Computed values

r2SCAN+U gives CsNpBr6 (space group No. 166) a volume of 39 Å³ per atom.
r²SCAN gives Zr2BiAs (space group No. 160) a volume of 23 Å³ per atom.
r²SCAN gives Y3NiN (space group No. 63) a volume of 20 Å³ per atom.
r²SCAN gives Mg3RhPd (space group No. 63) a volume of 16 Å³ per atom.
r²SCAN predicts that BaC8 (space group Fddd) has a volume of 12 Å³ per atom.
r²SCAN gives PtHg4 (space group Im-3m) a volume of 25 Å³ per atom. Measurements on it find a volume of 23.67 Å³/atom (diffraction).
r²SCAN gives Cu2MgV2O8 (space group No. 14) a volume of 12 Å³ per atom. In experiments on it, the volume is 11.92 Å³/atom (diffraction).
r²SCAN gives SrCu4Al2 (space group No. 140) a volume of 16 Å³ per atom.